Simulation summary

Compound & Space group & System & Method & Remark & Result & experimental value \\
\hline
Mg2Hg2SSe3 & P3m1 & - & DFT-PBEsol & - & mean atomic volume 26.7 Å³/atom & - \\
Pb5GeO8 & P-1 & - & DFT (LDA) & - & computed smallest valence-to-conduction band gap at the same k-point 2.322 eV & - \\
VSn2PtSe8 & P-3m1 & - & DFT (LDA) & - & DOS within ~0.4 eV of E_F 0.366 states/eV per atom; spin polarization P close to the Fermi level 51.93 %; largest atomic spin magnetic moment 1.266 μ_B & - \\
SrOsFeSe6 & P-31m & - & DFT-HSE06 & not the ground state; doubtful: the cells may differ in a second way, such as a distortion that only some of them made, so their differences needn't come from the stated change & magnetic moment per atom 0.42 μ_B/atom & - \\
C5H5FIN & P21/m & at 4.5 GPa & mBJ & - & CBM effective mass 1.23 m₀ & - \\
arsenic monoselenide & F-43m & at 4.5 GPa & rev-vdW-DF2 & - & mean atomic volume 27.5 Å³/atom & AsSe (P21/c) at ambient pressure: volume 26.63 Å³/atom (diffraction) \\
ZrPtNi3Pd & Cc & - & PET-OMat-S (machine-learned potential) & - & mean atomic volume 13.9 Å³/atom & - \\
Mg3BN3 & P4/mmm & -1% biaxial strain in the (001) plane & DFT-PBEsol & - & mean atomic volume 10.5 Å³/atom & unstrained Mg3BN3 (P63/mmc): volume 12.46 Å³/atom (diffraction) \\